Calculations on Li2BaP2O7 (Cmm2) with r2SCAN yield a net magnetic moment of 0.0 μB/atom.
With r2SCAN, we obtain for Na₂Au₃Sn (R3̄m, rhombohedral) a volume of 21 Å³/atom.
With r2SCAN, we obtain for MoPt (Pmma, orthorhombic) a volume of 15 Å³/atom.
Calculations on Sr₂FeInO₅ (Ima2, orthorhombic) with r2SCAN+U yield a bulk modulus of 115 GPa, a shear modulus of 51 GPa and a Young's modulus of 133 GPa.
With r2SCAN, we obtain for LaMnZn (P4/nmm, tetragonal) a formation energy of -0.2 eV/atom.
With PBE, we obtain for SmRh₂ (Fd3̄m, cubic) a volume of 18 Å³/atom. In experiments on SmRh2 (Fd-3m), the volume is 17.61 Å³/atom (diffraction).
Calculations on CsTaS₃ (P6₃/mmc, hexagonal) with r2SCAN+rVV10 yield a shear modulus of 14 GPa and a Young's modulus of 36 GPa.
Calculations on TaCo₃B₂ (R3̄m, rhombohedral) (element: Co, temperature: 1200, vacancies: 2) with PET-MAD, by classical dynamics (remark: an upper limit) yield a log10 of Co's tracer diffusion coefficient (or its upper limit) at 1200 K with 2% of its sites empty, in dynamics under a universal potential of -7.80 cm²/s.
Calculations on Li₄Fe₆O₁₁ (C2, monoclinic) with HSE06 yield a calculated band gap of 4.3 eV.
With PBE, we obtain for Rb₂Sn₂O₃ (C2/m, monoclinic) a calculated band gap of 1.4 eV.
With r2SCAN, we obtain for NaCa₃OsO₆ (R3̄c, rhombohedral) a formation energy of -2.5 eV/atom.
Calculations on Hg₂PtF₆ (R3̄, rhombohedral) with HSE06 yield a formation energy of -1.4 eV/atom.